Simulation summary

With GGA-PBEsol, we obtain for Ba3In2O6 (#139) an energy of formation of -2.2 eV per atom.
With GGA-PBE, we obtain for a two-dimensional (2D) nanosheet of GeSb2Se4 a mean distance to the nearest neighbour of 2.791 Å, a height between the outermost atoms of 10.58 Å, a lattice constant a of 4.016 Å and a mean distance from the Se site to its first shell of neighbours of 2.924 Å.
With GGA-PBE, we obtain for AlNiZr (#189) (in the YNiAl lattice) a density of states within about 0.2 eV of the Fermi level of 0.824 states/eV per atom.
Calculations on ClMn2P (#156) (ferromagnetic (0001) planes stacked antiferromagnetically) with GGA-PBEsol yield a density of states within about 0.2 eV of the Fermi level of 0.843 states/eV per atom, a mean Fermi velocity of 1.508 10⁵ m/s, a spin polarisation near the Fermi level of 8.48 %, a largest spin moment on one atom of 3.329 μB and an energy relative to the ferromagnetic start of -4.77 meV per Mn atom.
Calculations on CsCl-type CoSi (Pm-3m) (+3.6% biaxial strain in the (111) plane, other dimensions held) with PET-OMat-S (machine-learned potential) (remark: without LO-TO splitting) yield a top optical phonon of 265 cm⁻¹. As measured, unstrained CoSi (P213) has a highest zone-centre phonon of 420 cm⁻¹ (single crystal, infrared reflectivity).
With MACE-MPA-0 (machine-learned potential), we obtain for FeMn2O6V (#123) a volume of 11 Å³ per atom.
With revPBE, we obtain for Al2GaInS6 (#146) (+2.4% (11-20) biaxial strain) a theoretical smallest direct gap of 1.715 eV.
With r²SCAN+rVV10, we obtain for MoTe4W (#187) (at a pressure of 3 GPa) a mean electron mass of 0.42 electron masses.
Calculations on N2SiZn (#166) (-2% (0001) biaxial strain) with GGA-PBE yield a static permittivity of 48.
With SevenNet-l3i5 (machine-learned potential), we obtain for HfO5W (#31) a volume of 15 Å³ per atom.
With r²SCAN, we obtain for BC3V6 (#38) a volume of 9 Å³ per atom.
With PW91, we obtain for a two-dimensional (2D) nanosheet of HfS2Se2Ti (+1.5% uniaxial strain along the shortest lattice vector) an electron affinity of 5.4 eV.
Calculations on Ga2TeSe (P-3m1) (-1.2% uniaxial strain along [0001]) with MACE-MPA-0+D3(BJ) (machine-learned potential) yield a volume of 27 Å³ per atom.
With SevenNet-l3i5 (machine-learned potential), we obtain for hexagonal close-packed Al a volume of 16 Å³ per atom. In experiments on Al (Fm-3m), the volume is 16.60 Å³/atom (diffraction).
Calculations on Pt2GeSi (Pmc21) (+1.5% shear strain between [100] and [001]) with GGA-PBE yield a density of states within about 0.2 eV of the Fermi level of 0.247 states/eV per atom, an energy relative to the unstrained cell of 0.551 meV/atom and a shear stress of 0.742 GPa.
With SevenNet-0 (machine-learned potential), we obtain for Al5CuIrNi3 (#99) a shear modulus (Hill average) of 27.68 GPa, a Young's modulus (Hill average) of 78.47 GPa, an elastic constant C11 of 177.9 GPa, an elastic constant C12 of 149.9 GPa, an elastic constant C13 of 145.5 GPa and an elastic constant C33 of 186.6 GPa.
Calculations on PtNi3GeSi3 (Pm) (+2.4% biaxial strain in the (010) plane, other dimensions held) with GGA-PBEsol yield a density of states within about 0.2 eV of the Fermi level of 0.349 states/eV per atom and a mean in-plane stress, positive in tension of 8.023 GPa.
Calculations on HfTiNb2N4 (Pmm2) (-1.5% biaxial strain in the (001) plane) with GGA-PBEsol yield a volume of 10 Å³ per atom.
Calculations on CdHgTe2 (#115) (uniaxial strain ∥ [100]: -2%) with GGA-PBEsol yield an energy relative to the unstrained cell of 1.649 meV/atom and a uniaxial stress, positive in tension of -0.775 GPa.
Calculations on AlN6Sc2Y3 (#8) with GGA-PBEsol yield a mean distance from the Al site to its 6 nearest neighbours of 2.218 Å.
Calculations on Sr2Mn2ZnBi3 (I4mm) with r²SCAN yield a net moment of 0.9 μB per atom.
With PET-OMat-S (machine-learned potential), we obtain for Fe2Co4CdSi (R-3m) an energy of formation of -0.1 eV per atom.
With GGA-PBEsol, we obtain for Al8LuMn4 (#139) a density of states within about 0.4 eV of the Fermi level of 0.656 states/eV per atom.
Calculations on FNTa (#156) with PBE+D3(BJ) yield an energy of formation of -1.4 eV per atom.
With DFT-LDA, we obtain for GaGe2SbTe5 (#156) (P3m1-ordered, unlike-pair fraction 30%) (remark: doubtful: it includes the strain energy of another functional's geometry) an energy of formation of -0.1 eV per atom.
Calculations on As2Nb5P4Ta (#44) (+1% uniaxial deformation along [001], cell otherwise fixed) with SCAN yield a theoretical band gap of 0.0 eV.
Calculations on AuRbTe2 (#194) with r²SCAN yield an energy of formation of -0.3 eV per atom.
With GGA-PBE, we obtain for a two-dimensional (2D) nanosheet of Sb2SeTe2 a lattice constant a of 4.231 Å, a mean distance to the nearest neighbour of 2.975 Å, a height between the outermost atoms of 7.286 Å, a shortest distance from Se to its first shell of neighbours of 2.839 Å and a longest distance from Se to its first shell of neighbours of 2.839 Å.
With PBE+D3(BJ), we obtain for AsF8Ta (#65) (at a pressure of 1.5 GPa) (remark: doubtful) a mean electron mass of 1.26 electron masses.
Calculations on Pb3Si3V10 (#189) with MS2 yield a density of states within about 0.4 eV of the Fermi level of 0.725 states/eV per atom.
With optB88-vdW, we obtain for K2BiCPO7 (P21/m) (+4.5% uniaxial strain along [100], other dimensions held) (remark: doubtful) a mean electron mass of 1.44 electron masses.
With PET-OMat-S (machine-learned potential), we obtain for AgAl2Cu4Ni (#160) (uniaxial strain ∥ [11-20]: +0.8%) an energy relative to the unstrained cell of 0.142 meV/atom and a uniaxial stress, positive in tension of 0.466 GPa.